Simulation summary

formula; space group; case; functional; calculated band gap [eV]; experiment
h-BN; No. 194; -; HSE06; 4.78; band gap = 5.8 eV (hexagonal (h-BN), reflection)
rhombohedral GaAlO3; No. 148; -; HSE06@PBE; 5.87; GaAlO3 (alloy, R-3c): band gap = 6.45 eV (film, XPS energy-loss onset)
tetragonal SrSc2PbO6; No. 123; -; PBE; 0.00; -
hexagonal Li3Bi; No. 194; -; HSE06@PBE; 0.83; Li3Bi (Fm-3m): band gap = 0.7 eV (thermal gap)
cubic BaTiO3; -; -; HSE06; 3.06; band gap = 3.41 eV (thermal gap from high-temperature equilibrium conductivity (above 600 C), conductivity minimum vs PO2)
Bi2InSbTe6; -; two-dimensional structure, +1% biaxial strain in its plane; HSE03; 0.70; -
monoclinic Ge9Si7; No. 6; -; HSE06; 0.85; -
K2NiF4-type Ca2GeO4; No. 139; at 15 GPa; PBE; 4.17; -
orthorhombic CdZnSeS; No. 25; -3% biaxial strain in the (001) plane, other dimensions held; r2SCAN; 1.59; Cd0.5Zn0.5S0.5Se0.5 (wurtzite, P63mc): band gap = 2.45 eV (film, 300 K, optical transmission)
tetragonal CaSnTi2O6; No. 123; -; LDA; 1.52; -
gamma-CuBr; -; -; GW (G0W0 from PBE); 1.30; band gap = 3.08 eV (γ, cubic, direct, at low temperature)
tetragonal Sr2HfZrO6; No. 123; -; HSE06@PBE; 5.36; -
orthorhombic FeNbO4; No. 22; -; HSE06; 2.66; FeNbO4 (alloy, Pbcn): band gap = 2.08 eV (photoelectrochemical spectral response)
RbMg2AsSe; I-4m2; -1.5% biaxial strain in the (001) plane; GW (G0W0 from PBE); 1.62; -
tetragonal Ca2ZnN2; No. 139; -; PBE; 0.70; optical gap = 1.6 eV (roughly, an indirect gap, at 300 K, by diffuse reflectance, on a polycrystal)
cubic Ba2SnTiO6; No. 225; -; HSE06; 4.19; -